First-principles data

1. KTlPb2Cl6 (space group R3): r2SCAN hole mass (harmonic mean over directions) 0.544 m_e
2. SrCaGe2Se4 (space group P2/m), (001) plane strained biaxially by +2.4%: r2SCAN energy relative to the unstrained cell 7.707 meV/atom, mean in-plane stress, positive in tension 1.944 GPa
3. zircon-type lutetium orthovanadate, +1% axial strain in the [110] direction: PET-MAD-S 1.6 (machine-learned potential) volume 13 Å³/atom; vs observed: unstrained LuVO4 (I41/amd): volume = 12.80 Å³/atom (298 K, diffraction)
4. SnSSe (space group I212121): r2SCAN shear modulus (Hill average) 8.40 GPa, Young's modulus (Hill average) 21.10 GPa, Poisson's ratio (Hill average) 0.257, longitudinal speed of sound in a polycrystal 2.488 km/s, transverse speed of sound in a polycrystal 1.424 km/s
5. Ca2V2O7 (calcium pyrovanadate) (space group C2/m): r2SCAN (remark: doubtful) hole mass (harmonic mean over directions) 3.778 m_e
6. Zn5Se3STe (space group Cm), (001) plane strained biaxially by -1%: CHGNet 0.3.0 (machine-learned potential) energy relative to the unstrained cell 0.748 meV/atom, mean in-plane stress, positive in tension -0.509 GPa
7. Fe3Cu (space group P63/mmc): PBEsol net moment 1.2 μB/atom
8. In2AlGaB2As6 (space group P1), with the lattice vectors of In2AlGaB2P6: PET-OMat-S (machine-learned potential) lowest optical phonon at the zone centre (negative if imaginary) 44.24 cm⁻¹
9. BaCoCuP2 (space group I-4m2): r2SCAN lowest optical phonon at the zone centre (negative if imaginary) 89.02 cm⁻¹
10. Na2LiInBr2Cl4 (space group P1): r2SCAN longest distance from Br to its first shell of neighbours 3.069 Å
11. Mn3Sn (space group Pm-3m): HISS (remark: not the ground state) net moment 3.4 μB/atom
12. Ta3Ni (space group P4/mmm): r2SCAN volume 16 Å³/atom
13. Au3Cu (space group P4/mmm): r2SCAN lattice constant a 2.917 Å, lattice constant c 7.536 Å, density 16.95 g/cm³, mean distance to the nearest neighbour 2.729 Å
14. Ga2Al3P5 (space group C2): PBEsol volume 20 Å³/atom
15. La2SnSe4 (space group C2/m): r2SCAN mean distance from the La site to its 6 nearest neighbours 3.033 Å
16. SnGe2SiO8 (space group P-4): r2SCAN energy of formation -2.0 eV/atom
17. In2Ga3NAs4 (space group R3m), (0001) plane strained biaxially by +2%: r2SCAN strain normal to the (0001) plane -0.951 %
18. KAu3S2 (space group P-3m1): SevenNet-0 (machine-learned potential) volume 30 Å³/atom
19. MoWRh4Cu2 (space group Cmmm): optB88-vdW calculated band gap 0.0 eV
20. LiLaS2 (space group R3m): r2SCAN volume 25 Å³/atom
21. AlB7N8 (space group P3m1), (0001) plane strained biaxially by +1%: HSE06+BSE binding energy of the lowest direct exciton 0.816 eV, energy of the lowest bright exciton 5.495 eV, refractive index at 589 nm with excitons 2.155
22. Ca3SeC3 (space group Cmmm): HSE06 lowest optical phonon at the zone centre (negative if imaginary) 56.05 cm⁻¹
23. CaAg2In (space group I4/mmm): HISS calculated band gap 0.0 eV
24. Ta5TiCN5 (space group P3m1): SevenNet-0 (machine-learned potential) elastic constant C44 102.6 GPa, Poisson's ratio (Hill average) 0.309, longitudinal speed of sound in a polycrystal 6.069 km/s, transverse speed of sound in a polycrystal 3.188 km/s, elastic Debye temperature 478.2 K